orthorhombic YCuZn (Cmcm) | r2SCAN | cell volume per atom 18.4 Å^3/atom
tetragonal Y4RuCo (I422), on the lattice of Sc4RuCo | r2SCAN+rVV10 | electronic DOS in a window of about ±0.2 eV centered on the Fermi energy 0.975 states/eV per atom
orthorhombic ordered Ga0.2Al0.8N (Immm) | SCAN+rVV10 | enthalpy of formation -1.30 eV/atom
anti-ThCr2Si2-type La2BiO2 | r2SCAN | electronic DOS in a window of about ±0.4 eV centered on the Fermi energy 0.159 states/eV per atom
CaYIrRh3 (R3m), +2.4% shear strain between [0001] and [1-100] | PBEsol | electronic DOS in a window of about ±0.2 eV centered on the Fermi energy 0.833 states/eV per atom | strain energy per atom 1.848 meV per atom | stress in shear 1.407 GPa
cubic RhAsSe (P213) | r2SCAN | highest zone-center phonon frequency of the computed cell 273.9 1/cm
tetragonal Pt2PdAl (P4/mbm) | AM05 | electronic DOS in a window of about ±0.4 eV centered on the Fermi energy 0.645 states/eV per atom
orthorhombic CsCuCdS2 (Cmme) | r2SCAN | cell volume per atom 27.3 Å^3/atom
monoclinic AsSAt (P21/m) | PBEsol | Hill-averaged shear modulus GH 6.66 GPa | isotropic Young's modulus in the Voigt–Reuss–Hill (VRH) scheme 17.52 GPa | ν_VRH 0.316 | polycrystalline P-wave velocity 2.052 km/s | transverse wave speed cT in a polycrystalline solid 1.065 km/s
CdPdAu6 (I4/mmm) | PET-MAD-S 1.6 (machine-learned potential) | cell volume per atom 17.5 Å^3/atom
orthorhombic WSi3C4 (Amm2) | r2SCAN | lowest Γ-point phonon frequency excluding acoustic modes (imaginary reported as negative) 144.0 1/cm
tetragonal Cs2TeBr4I2 (I4/mmm) | r2SCAN | cell volume per atom 41.0 Å^3/atom
orthorhombic silicon disulfide | LDA (remark: without LO-TO splitting) | highest-frequency Γ mode without LO–TO splitting 622 1/cm; vs measured: highest zone-centre phonon 630 cm⁻¹ (bulk chain structure of edge-sharing tetrahedra, Raman)
orthorhombic NbW (Cmme) | r2SCAN | D_calc 13.66 g/cm³ | mean nearest-neighbour distance 2.746 Å | a-axis lattice constant 3.216 Å | length of lattice vector b 4.559 Å | c-axis lattice parameter 9.177 Å | shortest distance between tungsten and a neighbouring atom 2.702 Å
rhombohedral K3Ag3P2 (R-3m) | HISS | calculated band-gap energy 1.99 eV
InAl5N4P2 (P3m1) | PET-MAD-S 1.6 (machine-learned potential) (remark: without LO-TO splitting) | highest-frequency Γ mode without LO–TO splitting 811 1/cm
monoclinic W2Mo2Te5SSe2 (Pm) | rVV10 (remark: doubtful: it relaxed to a cell whose proportions differ from the given one's by over 8%) | directional harmonic mean hole mass ⟨1/mh*⟩⁻¹ 1.350 m_0 | Hill-averaged shear modulus GH 27.66 GPa | isotropic Young's modulus in the Voigt–Reuss–Hill (VRH) scheme 68.48 GPa | highest zone-center phonon frequency of the computed cell 343.9 1/cm | alloy formation enthalpy from the R3m parent compounds WMoS3Se and WMoTe3Se 4.136 meV per atom | ν_VRH 0.238
cubic HfZrMoAu (F-43m) | HSE06 (remark: without LO-TO splitting) | highest-frequency Γ mode without LO–TO splitting 188 1/cm
rhombohedral ordered Cd0.2Zn0.8S (R3m), on the lattice of CdZn4Se5 | r2SCAN (remark: without LO-TO splitting) | highest-frequency Γ mode without LO–TO splitting 289 1/cm
zinc blende aluminum phosphide (F-43m), -1.6% biaxial strain in the (111) plane | GFN1-xTB (tight binding) | cell volume per atom 21.0 Å^3/atom
hexagonal VCu2 (P6/mmm) | PBEsol | elastic stiffness constant C13 78.48 GPa | elastic stiffness constant C33 425.4 GPa | elastic stiffness constant C44 51.12 GPa | directionally averaged bare plasma frequency 3.922 eV | ħω_p,ab 2.182 eV | ωp ∥ c 6.052 eV
cubic magnesium peroxide (Pa-3), -0.5% biaxial strain in the (001) plane | PBEsol+D3(BJ) | εs 6.4
Rh2O3(II)-type indium oxide | HSE06 | a-axis lattice constant 7.968 Å | length of lattice vector b 5.501 Å | c-axis lattice parameter 5.597 Å | D_calc 7.517 g/cm³ | mean nearest-neighbour distance 2.136 Å | shortest O–neighbor distance in the first coordination shell 2.130 Å; vs measured: a = 7.929, b = 5.482, c = 5.59 Å (powder, on the paper's own axes); In2O3 (Ia-3): density 7.2 g/cm³
trigonal RuNi (P-3m1) | MS-B86bl | calculated band-gap energy 0.00 eV